{"compound": "dialuminum triselenide", "space_group": "R3, no. 146", "system": "+2.25% biaxial strain in the (0001) plane", "expt.": "unstrained Al2Se3 (Cc): volume = 24.63 Å³/atom (diffraction)", "method": "SevenNet-0 (machine-learned potential)", "volume [Å³/atom]": 26}
{"compound": "SnSb", "space_group": "Pmna", "system": "-1% biaxial strain in the (001) plane", "expt.": "unstrained SnSb (Fm-3m): volume = 28.79 Å³/atom (diffraction)", "method": "SevenNet-l3i5 (machine-learned potential)", "volume [Å³/atom]": 29}
{"compound": "ZrSiC₂", "space_group": "P3m1, no. 156", "method": "MACE-MPA-0 (machine-learned potential)", "volume [Å³/atom]": 13}
{"compound": "ordered Ga₀.₁₂₅Al₀.₈₇₅P", "space_group": "Pm, no. 6", "system": "+2% uniaxial strain along [010]", "method": "PBEsol", "volume [Å³/atom]": 21}
{"compound": "AgCuIn₄ intermetallic", "space_group": "I422, no. 97", "method": "WC", "volume [Å³/atom]": 21}
{"compound": "ordered NbS₀.₇₅SeTe₀.₂₅", "space_group": "P3m1, no. 156", "method": "rev-vdW-DF2", "volume [Å³/atom]": 22}
{"compound": "PtNi4Cu5", "space_group": "P4/mmm", "method": "EAM (force field)", "remark": "doubtful: it relaxed to a cell whose proportions differ from the given one's by over 8%", "volume [Å³/atom]": 12}
{"compound": "copper chromium hafnium selenide (CuCrHfSe₄)", "space_group": "P2/m, no. 10", "method": "PBEsol", "volume [Å³/atom]": 19}
{"compound": "HfMn intermetallic", "space_group": "P-6m2, no. 187", "method": "LAK", "remark": "not the ground state", "volume [Å³/atom]": 20}
{"compound": "indium gallium aluminum nitride (InGa₃Al₂N₆)", "space_group": "P3m1, no. 156", "method": "PBEsol", "volume [Å³/atom]": 12}
{"compound": "zinc indium gallium oxide (Zn₃InGaO₆)", "space_group": "R3m, no. 160", "system": "-1.5% uniaxial strain along [0001]", "method": "PBE", "volume [Å³/atom]": 12}
{"compound": "CSi₁₁", "space_group": "P3m1, no. 156", "method": "GFN1-xTB (tight binding)", "volume [Å³/atom]": 20}
{"compound": "Mg3ZnO4", "space_group": "Pm-3m", "system": "-1% biaxial strain in the (001) plane", "method": "PET-OMat-S (machine-learned potential)", "volume [Å³/atom]": 10}
{"compound": "rocksalt silver monochloride", "expt.": "volume = 21.33 Å³/atom (diffraction)", "method": "PBE", "volume [Å³/atom]": 22}
{"compound": "ordered Sn₀.₅Ge₀.₅S₀.₂₅Se₀.₇₅", "space_group": "Pm, no. 6", "system": "-2.4% uniaxial strain along [100]", "method": "rev-vdW-DF2", "volume [Å³/atom]": 25}
{"compound": "magnesium zirconium tantalum oxide (MgZrTa₂O₈)", "space_group": "Cm, no. 8", "system": "+1% biaxial strain in the (001) plane", "method": "PBE", "volume [Å³/atom]": 13}
{"compound": "GaB5N5P", "space_group": "P3m1", "system": "+2.4% biaxial strain in the (0001) plane", "method": "PET-OMat-S (machine-learned potential)", "volume [Å³/atom]": 8}
{"compound": "WVO4", "space_group": "Pmn21", "system": "+3% biaxial strain in the (010) plane", "method": "PBE", "volume [Å³/atom]": 11}
{"compound": "barium calcium silicide (BaCa₄Si₃)", "space_group": "P4/mmm, no. 123", "method": "PBE", "volume [Å³/atom]": 30}
{"compound": "InGa₂As₂Sb", "space_group": "Imm2, no. 44", "method": "PBEsol", "volume [Å³/atom]": 26}
{"compound": "Sc2In2AlGaN6", "space_group": "Pm", "system": "+0.5% biaxial strain in the (010) plane", "method": "PBE", "volume [Å³/atom]": 11}
{"compound": "PtNi₃GeSi₃", "space_group": "Pm, no. 6", "method": "PBEsol", "volume [Å³/atom]": 13}
{"compound": "ordered In₀.₅Ga₀.₅P₀.₇₅As₀.₂₅", "space_group": "Pm, no. 6", "method": "GFN1-xTB (tight binding)", "volume [Å³/atom]": 24}
{"compound": "dinickel germanide", "space_group": "P6₃/mmc, no. 194", "system": "+2% biaxial strain in the (0001) plane", "method": "PET-MAD-S 1.6 (machine-learned potential)", "volume [Å³/atom]": 12}
{"compound": "NdTbCo2O6", "space_group": "Pmc21", "method": "PBE+U", "volume [Å³/atom]": 11}
{"compound": "InAl5Sb6", "space_group": "P31m", "system": "+1.2% biaxial strain in the (10-10) plane", "method": "AM05", "volume [Å³/atom]": 31}
{"compound": "Rh2O3(II)-type indium sesquioxide", "system": "+1% biaxial strain in the (001) plane", "expt.": "unstrained In2O3 (R-3c): volume = 12.61 Å³/atom (diffraction)", "method": "MACE-MPA-0 (machine-learned potential)", "volume [Å³/atom]": 13}
{"compound": "ordered W₀.₅Mo₀.₅O₃", "space_group": "P4cc, no. 103", "system": "+1% biaxial strain in the (001) plane", "method": "SevenNet-0 (machine-learned potential)", "remark": "doubtful", "volume [Å³/atom]": 15}
{"compound": "Fe₅SiC", "space_group": "Cmcm, no. 63", "method": "PBE", "volume [Å³/atom]": 10}
{"compound": "Ti₂SiPb", "space_group": "P-6m2, no. 187", "system": "-1.5% biaxial strain in the (0001) plane", "method": "PBE", "volume [Å³/atom]": 20}
{"compound": "ordered Ta₀.₆Nb₀.₄C", "space_group": "Cm, no. 8", "method": "PBEsol", "volume [Å³/atom]": 11}
{"compound": "AsInS₂Te", "space_group": "Imm2, no. 44", "method": "PET-OMAD-S (machine-learned potential)", "volume [Å³/atom]": 29}